Calculated properties

[PBEsol] ZrScCo4Si4 in Cmmm: bulk modulus K = 186 GPa
[PBEsol] TiPtSi (titanium platinum silicide) in F-43m, No. 216, same cell size and shape as HfPtSi: calculated direct gap Eg,dir = 1.652 eV
[PET-MAD-S 1.6 (machine-learned potential)] ScCuSn intermetallic in F-43m, No. 216 (remark: without LO-TO splitting): ω_max(Γ) = 226 cm-1
[PBEsol] delafossite CuRhO2 in R-3m: G_VRH = 46.19 GPa, polycrystalline Young's modulus (Hill) = 128.1 GPa, single-crystal elastic constant C11 = 235.2 GPa, single-crystal elastic constant C12 = 114.4 GPa, single-crystal elastic constant C13 = 171.6 GPa
[LDA] sodium hexafluoroantimonate (NaSbF6) in Fm-3m, No. 225, external pressure of 1.5 GPa: electron band mass = 0.82 m_e
[PBEsol] indium phosphide (InP), external pressure of 4 GPa: single-crystal elastic constant C44 = 43.61 GPa, Voigt-Reuss-Hill Poisson ratio ν_VRH = 0.334, aggregate compressional wave velocity VP = 5.023 km/s, vt (polycrystal) = 2.509 km/s, Debye characteristic temperature from elastic data = 290.4 K [observed: InP (F-43m) at ambient pressure: Poisson's ratio 0.36, longitudinal speed of sound 5.16 km/s, Debye temperature 321 K; InP (zincblende, F-43m) at ambient pressure: C44 45.6 GPa (300 K), transverse speed of sound 3.103 km/s (300 K, one of two shear modes)]
[PET-OMAD-S (machine-learned potential)] α-beryllium sulfate: volume per atom = 11.9 Å3/atom [observed: volume 11.59 Å³/atom (diffraction)]
[LDA] TiWN2 (titanium tungsten nitride) in P-6m2, No. 187: density of states N(E) averaged over approximately EF ± 0.2 eV = 0.241 states/eV per atom, average electron speed at the Fermi level = 2.398 10⁵ m/s
[r2SCAN] tetragonal diplatinum silicide, external pressure of 1.5 GPa: volume per atom = 15.3 Å3/atom [observed: Pt2Si (I4/mmm) at ambient pressure: volume 15.49 Å³/atom (diffraction)]
[PBEsol] titanium (Ti) in P6/mmm, No. 191, external pressure of 6 GPa: bulk modulus K = 140 GPa [observed: Ti (ω, P6/mmm) at ambient pressure: bulk modulus 138 GPa]
[PBEsol] B1 yttrium antimonide: a = 6.116 Å, density = 6.116 g/cm³, mean distance to the closest neighbouring atom = 3.058 Å [observed: a = 6.165 Å (single crystal, 293 K, single-crystal X-ray diffraction), density 5.97 g/cm³ (298 K)]
[PBEsol] cubic rhenium trioxide: a = 3.747 Å, density = 7.392 g/cm³, mean distance to the closest neighbouring atom = 1.874 Å, smallest first-neighbour distance of oxygen = 1.874 Å, maximum distance from O to its first-shell neighbors = 1.874 Å [observed: a = 3.734 Å (simple cubic), density 7.43 g/cm³]
[PBEsol] TiMoVC2 (titanium molybdenum vanadium carbide) in R3m, No. 160: bulk modulus K = 248 GPa
[PBEsol] geikielite (magnesium titanate), external pressure of 2.5 GPa: G_VRH = 92.19 GPa, polycrystalline Young's modulus (Hill) = 237.2 GPa, single-crystal elastic constant C11 = 344.5 GPa, single-crystal elastic constant C12 = 154.9 GPa, single-crystal elastic constant C13 = 102.8 GPa
[r2SCAN] Ti2Mo2CN in I-4m2, No. 119: lowest Γ-point phonon frequency excluding acoustic modes (imaginary reported as negative) = 112.3 cm-1
[PET-OMat-S (machine-learned potential)] NaNCO in R3m, -1% biaxial strain in the (11-20) plane: E(ε) − E(0) = 0.586 meV/atom, half-trace of the in-plane stress tensor (compression negative) = -0.687 GPa